[PBEsol] rock-salt CHf, ε = +3% along [001], all other strain components zero: calculated band gap = 0.00 eV
[GW (G0W0 from PBE)] trigonal GeSi₃ in P3m1, trigonal, -0.8% biaxial strain parallel to (0001): calculated band gap = 0.86 eV
[LDA] cubic MgS₄Zn₃ in P4̄3m, cubic: calculated band gap = 2.19 eV; vs experiment: Zn0.75Mg0.25S (alloy, P63mc): band gap = 3.95 eV (film, 300 K, optical transmission)
[HSE06@PBE] rhombohedral CNNaO in R3m, rhombohedral, +1.5% biaxial strain parallel to (0001): calculated band gap = 5.91 eV
[r2SCAN] tetragonal CsS₂ in I4/mmm, tetragonal: calculated band gap = 0.00 eV
[GW (G0W0 from PBE)] zinc-blende ZnSe in F-43m, -2% biaxial strain in the (111) plane: calculated band gap = 2.41 eV; vs experiment: unstrained ZnSe (F-43m): band gap = 2.67 eV (300 K, direct)
[GW (G0W0 from PBE)] tetragonal InN₂Sc in P4/mmm, tetragonal, [001], [110] shear strain component = +3.6%: calculated band gap = 1.15 eV
[LDA] Ta2RhCu in I4/mmm: calculated band gap = 0.00 eV
[HSE06@PBE] rhombohedral CCaN₂ in R3̄m, rhombohedral, +1.6% (0001) biaxial strain, out-of-plane dimension fixed: calculated band gap = 4.70 eV
[HSE06] tetragonal AlInSb₂ in P4̄m2, tetragonal, -2.25% (001) biaxial strain, out-of-plane dimension fixed: calculated band gap = 1.39 eV
[PBE+U] 3R-CuO₂Y: calculated band gap = 2.69 eV; vs experiment: CuO2Y (phase not stated): optical gap = 3.5 eV
[LDA] monoclinic AlCu in P2/m, monoclinic, lattice parameters set to AgAl values: calculated band gap = 0.00 eV; vs experiment: unstrained AlCu (body-centered orthorhombic): band gap = 0 eV (metallic, no gap)